Simulation summary

Compound  Space group  System  measured  Method  Remark  Result
V-Cr-Ir-Mn compound VCrIr$_{3}$Mn$_{3}$  P$\bar{6}$m2, hexagonal  uniaxially strained by -1% along [11$\bar{2}$0]  -  GGA-PBEsol  -  average volume per atom 12.2 Å3/atom
Mg-Hf-Zr compound Mg$_{3}$Hf$_{4}$Zr$_{2}$  P$\bar{1}$, triclinic  -  -  r²SCAN  without LO-TO splitting  highest optical phonon frequency at Γ 247 cm-1
NaMnSb  P4/nmm  -  ordered moment 4.08 μB (PbFCl type, for Mn, extrapolated to 0 K)  GGA-PBEsol  -  largest single-site spin moment (m$_{max}$) 3.896 μ_B
NaAg2InCl6  R3  -  -  r2SCAN+D3(BJ)  doubtful  hole effective mass (harmonic mean over directions) 2.721 mₑ
Cs2CdSeS  Ima2  -  -  HSE  -  computed bandgap 3.00 eV
molybdenum tungsten hydride (MoW$_{2}$H$_{3}$)  Cmcm, orthorhombic  -  -  GGA-PBEsol  -  average volume per atom 8.7 Å3/atom
Ta-Rh-Ir-Al compound TaRhIrAl  Pmmm, orthorhombic  -  -  RPA@r2SCAN  doubtful: it includes the strain energy of another functional's geometry  heat of formation -0.62 eV per atom
magnesium indium gallium oxide (MgInGaO$_{4}$)  R3m, rhombohedral  ε$_{biax}$ = -3% in the (0001) plane  -  SevenNet-l3i5 (machine-learned potential)  -  average volume per atom 11.7 Å3/atom
wolframite-type magnesium wolframate  P2/c, monoclinic  +1.12% shear, axes [100] and [010]  unstrained MgWO4 (wolframite, monoclinic, P2/c): band gap 4.06 eV  HSE  -  computed smallest direct gap 4.938 eV
ordered ScTe$_{0.5}$S$_{0.5}$  R$\bar{3}$m, rhombohedral  using the Y$_{2}$TeS cell parameters  -  GGA-PBEsol  -  mean density of states in a window of roughly ±0.2 eV centred on E$_{F}$ 0.534 states/eV per atom; Fermi-surface average of v$_{F}$ 2.375 10⁵ m/s; direction-averaged ω$_{p}$ 1.630 eV; free-carrier plasma energy in the ab plane 1.926 eV; mean ρ$_{0}$ × λ over crystal directions 61.36 10⁻¹⁶ Ω m²; (ρλ)_ab 44.13 10⁻¹⁶ Ω m²
BaHfPb2O6  P4mm  -  -  GGA-PBEsol  -  lowest optical phonon frequency at Γ (imaginary shown as negative) -94.10 cm-1
ZrAuAl  F-43m  -  -  GGA-PBEsol  -  Voigt–Reuss–Hill shear modulus 57.66 GPa; E$_{Hill}$ 150.5 GPa; elastic stiffness c11 191.4 GPa; elastic stiffness c12 97.01 GPa; elastic stiffness c44 65.92 GPa
Ga$_{4}$BP$_{5}$  I$\bar{4}$, tetragonal  -  -  PET-MAD-S 1.6 (machine-learned potential)  without LO-TO splitting  highest optical phonon frequency at Γ 614 cm-1
cubic double perovskite barium zinc tungstate  -  ε$_{biax}$ = +1.2% in the (110) plane  unstrained Ba2ZnWO6 (Fm-3m): highest zone-centre phonon 822 cm⁻¹ (powder, Raman)  r²SCAN  without LO-TO splitting  highest optical phonon frequency at Γ 801 cm-1
B2S3  Cmc21  +1% uniaxial strain along [100]  unstrained B2S3 (phase not stated): band gap 3.7 eV  HSE  -  computed bandgap 3.07 eV
yttrium bismuth oxide (Y$_{2}$BiO$_{2}$)  I4/mmm, tetragonal  uniaxially strained by +1.5% along [100]  -  r2SCAN+SOC  doubtful  strain energy E$_{s}$ 0.689 meV per atom
PdInSn  P63mc  -  -  HSE  doubtful: it includes the strain energy of another functional's geometry  heat of formation -0.40 eV per atom
ZnCN2  R-3m  -  -  GGA-PBEsol  without LO-TO splitting  highest optical phonon frequency at Γ 2073 cm-1
Ba-Cd compound Ba$_{4}$Cd  P$\bar{1}$, triclinic  -  -  r2SCAN+D3(BJ)  -  average volume per atom 52.1 Å3/atom
ordered Zn$_{0.5}$Hg$_{0.5}$Se$_{0.25}$S$_{0.5}$Te$_{0.25}$  Pm, monoclinic  -  -  r²SCAN  -  frequency of the highest optical mode at Γ in the computed cell 287.9 cm-1
Na$_{2}$ThBrCl$_{5}$  Cm, monoclinic  -  -  r2SCAN+D3(BJ)  -  frequency of the highest optical mode at Γ in the computed cell 284.1 cm-1; formation energy referenced to the P$\bar{3}$1m phases of Na$_{2}$ThBr$_{6}$ and Na$_{2}$ThCl$_{6}$ 1.238 meV per atom
LuCuOS  Cmme  -  -  r²SCAN  -  electron band mass 0.61 mₑ
Cu$_{2}$CaSnSSe$_{3}$  Cm, monoclinic  -  -  GGA-PBEsol  without LO-TO splitting  highest optical phonon frequency at Γ 324 cm-1
ordered In$_{0.75}$Al$_{0.25}$P$_{0.75}$As$_{0.25}$  Amm2, orthorhombic  -  -  LDA  -  computed bandgap 0.98 eV
sodium lithium antimonide (NaLi$_{2}$Sb)  R3m, rhombohedral  -  -  MACE-MPA-0 (machine-learned potential)  -  elastic stiffness c44 7.73 GPa; Hill-averaged Poisson ratio 0.229; longitudinal sound velocity v$_{l}$ (polycrystalline) 4.100 km s⁻¹; transverse wave speed c$_{T}$ in a polycrystalline solid 2.430 km s⁻¹; θ$_{D}$ from elastic constants 272.5 K
Al4NAsSb2  R3m  -  -  LDA  -  average volume per atom 21.9 Å3/atom
alpha-dibismuth triselenide  -  -  highest zone-centre phonon 180 cm⁻¹ (bulk A1g(2) mode, cooled in He-flow cryostat, Raman scattering)  PET-OMAD-S+D3(BJ) (machine-learned potential)  without LO-TO splitting  highest optical phonon frequency at Γ 184 cm-1
In$_{5}$AlAs$_{3}$Sb$_{3}$  P3m1, trigonal  -  -  r²SCAN  -  average volume per atom 30.8 Å3/atom
sodium metagallate  R$\bar{3}$m, rhombohedral  ε$_{biax}$ = +3% in the (0001) plane  unstrained NaGaO2 (Pna21): volume 13.12 Å³/atom (diffraction)  r²SCAN  -  average volume per atom 10.7 Å3/atom
Sc3InN4  P4/mmm  +0.5% uniaxial strain along [001]  -  HSE  -  computed bandgap 1.39 eV
magnesium carbodiimide  R$\bar{3}$m, rhombohedral  +0.75% shear, axes [11$\bar{2}$0] and [1$\bar{1}$00]  -  r²SCAN  -  ε$_{s}$ 8.1
Li$_{2}$Ba$_{2}$SbBi  P$\bar{6}$m2, hexagonal  -  -  rVV10  -  electron band mass 0.34 mₑ